First-principles data

1. CaIn2Si2 in P-3m1: DFT (LDA) density of states within about 0.2 eV of the Fermi level 0.150 states/eV per atom
2. YGaH6 in R-3m, under biaxial strain of +2% in the (0001) plane, other dimensions fixed: PET-OMAD-S (machine-learned potential) energy relative to the unstrained cell 3.580 meV/atom, mean in-plane stress, positive in tension 3.484 GPa
3. chalcopyrite ZnSnN2 in I-42d, +1% biaxial strain in the (001) plane: AM05 volume 13.7 Å³/atom
4. c-indium oxide, +2.4% (001) biaxial strain: DFT-HSE06 calculated smallest direct gap 2.423 eV; vs experimental value: unstrained In2O3 (cubic bixbyite, Ia-3): optical gap 3.75 eV
5. wurtzite CdO in P63mc: DFT-PBEsol volume 16.2 Å³/atom; vs experimental value: CdO (Fm-3m): volume 12.95 Å³/atom (diffraction)
6. chromium monogermanide (CrGe) in P213, +1% (001) biaxial strain: DFT-PBEsol (remark: without LO-TO splitting) highest zone-center phonon frequency 330 cm-1
7. Mo4Ir3Rh in I4/mmm: DFT-PBEsol density of states within about 0.4 eV of the Fermi level 0.618 states/eV per atom, shear modulus (Hill average) 189.3 GPa, Young's modulus (Hill average) 476.9 GPa, highest zone-centre vibration of the computed cell 216.9 cm⁻¹, energy of mixing from MoIr and MoRh in the P4/mmm structure -3.070 meV/atom, Poisson's ratio (Hill average) 0.259
8. BaCu2Sn2 in C2/m: DFT-PBEsol formation energy -0.39 eV/atom
9. TaNbFe in Imma: PET-OMat-S (machine-learned potential) (remark: without LO-TO splitting) highest zone-center phonon frequency 347 cm-1
10. Y2CuAl in P4/mmm: DFT-HSE06 calculated band gap 0.00 eV
11. Mg2BrI3 in Pm, ε_[010] = +3%, uniaxial: MACE-MPA-0+D3(BJ) (machine-learned potential) lowest optical phonon at the zone centre (negative if imaginary) 61.00 cm⁻¹
12. Co4CuAgAl2 in Cmmm, +3% (001) biaxial strain: DFT-r2SCAN lattice constant a 5.427 Å, lattice constant c 5.213 Å, density 7.305 g/cm³, mean distance to the nearest neighbour 2.552 Å, shortest distance from Al to its first shell of neighbours 2.606 Å, longest distance from Al to its first shell of neighbours 2.714 Å